Simulation summary

The neutral Cu_{i} defect in Ga2AlN3 (space group No. 8) (supercell of 36 atoms) was studied in RPBE+D3, where its calculated width of the largest electronic gap close to EF equals 2.327 eV and its calculated highest occupied to lowest unoccupied eigenvalue gap equals 0.000 eV. In experiments on Ga2AlN3 (alloy, P63mc), the band gap is 4.09 eV (film, photoluminescence peak).
InGaO3 (space group No. 161) was studied in GW (G0W0@PBE), where its calculated band gap equals 3.09 eV. When InGaO3 (β-Ga2O3 type, C2/m) is measured, the band gap is 3.3 eV (approximate).
Within HSE06 hybrid DFT, a (001)-oriented rock-salt nickelous oxide surface (d_slab = 4.1 Å) (remark: not the ground state) is found to have a magnetization M of 1.00 μ_B/atom.
A 2D slab of In2ClBr (space group No. 38) (2L) was studied in rev-vdW-DF2, where its calculated lowest direct bandgap equals 1.594 eV.
BaSr3Ag8As8 (space group No. 139) was studied in PET-OMAD-S (machine-learned potential), where its formation energy equals -0.46 eV/atom.
Ti2ReRu (space group No. 225) was studied in DFT (PBE), where its formation energy equals -0.56 eV/atom.
Within DFT (PBE), a 2D slab of SnGeTeSe3 is found to have a calculated band gap of 0.00 eV.
Fe3Sn (space group No. 225) was studied in DFT (PBEsol), where its magnetization M equals 1.53 μ_B/atom. Experimentally, Fe3Sn (P63/mmc) has a saturation moment per atom of 1.7 μB (single crystal, 2 K, SQUID magnetometry).
A 2D slab of 2H-stannic sulfide (1-layer) was studied in PBEsol+D3(BJ), where its mh* (harmonic average over directions) equals 0.438 m_e.
Within DFT (PBEsol), TaNbC2 (space group No. 187) is found to have an electronic DOS in a window of about ±0.2 eV centered on the Fermi energy of 0.840 states/eV per atom and a mean carrier speed at the Fermi energy of 3.304 10⁵ m/s.
Within DFT (PBE), W3Ge2Si4 (space group C2/m) is found to have an atomic volume of 14.3 Å³ per atom.
Within r²SCAN+D3(BJ), the (11-20) surface of 2H-SiC (space group P63mc) (9.3 Å film, hydrogen-capped) is found to have an E_vac − E_VBM of 5.28 eV.
Cu3Pt (space group Pm-3m) was studied in MACE-MPA-0 (machine-learned potential), where its ΘD (elastic) equals 306.4 K.
a (11-20)-oriented CsVBr3 surface (space group No. 194) (d_slab = 7.5 Å) was studied in DFT (PBEsol) (remark: not the ground state), where its electron affinity χ equals 2.70 eV.
a (100)-oriented Nb2V2CN3 surface (space group No. 44) (d_slab = 4.3 Å) was studied in DFT (PBEsol), where its calculated band gap equals 0.00 eV.
A 2D slab of 3R-niobium(IV) sulfide (space group No. 160) (1-layer) was studied in MACE-MPA-0 (machine-learned potential) (remark: doubtful: it includes the strain energy of another functional's geometry), where its formation energy equals -1.02 eV/atom.
Within DFT (PBE), HoS (space group Fm-3m) is found to have an atomic volume of 21.7 Å³ per atom. In experiments on it, the volume is 20.40 Å³/atom (diffraction).
A neutral P-on-Ga antisite (site 2 of 3) in Ga3BP3Sb (space group P3m1) (32-atom cell) was studied in DFT (PBEsol), where its electronic DOS in a window of about ±0.4 eV centered on the Fermi energy equals 0.228 states/eV per atom.
A 2D slab of In2GaSe3 (space group No. 1) (2L) was studied in PBE+D3(BJ), where its electron affinity χ equals 4.41 eV.
Within DFT (PBE), a (11-20)-oriented CdMnTe2 surface (space group No. 160) (d_slab = 6.9 Å) (remark: not the ground state) is found to have a mean nearest-neighbor separation of 2.727 Å, a distance between the top and bottom atomic planes of the slab of 5.056 Å and a minimum interatomic distance of 2.675 Å.
Pt4Se4TeS3 (space group No. 156) was studied in vdW-DF2 (remark: doubtful: it includes the strain energy of another functional's geometry), where its mixing energy relative to PtSeTe and PtSeS in the P3m1 structure equals -3.533 meV atom⁻¹.
Within DFT (PBE), Sr2ZrSnO6 (space group No. 87) is found to have an electron band mass of 0.50 m_e.
Within rSCAN, VAu4 (space group No. 87) is found to have a magnetization M of 0.45 μ_B/atom. When it is measured, the saturation moment per atom is 0.2013 μB (pulsed-field magnetization).
a (001)-oriented body-centered cubic elemental potassium surface (d_slab = 13.0 Å) was studied in r2SCAN meta-GGA, where its work function equals 2.14 eV. When K (Im-3m) is measured, the work function is 2.2 eV (value at 0 K).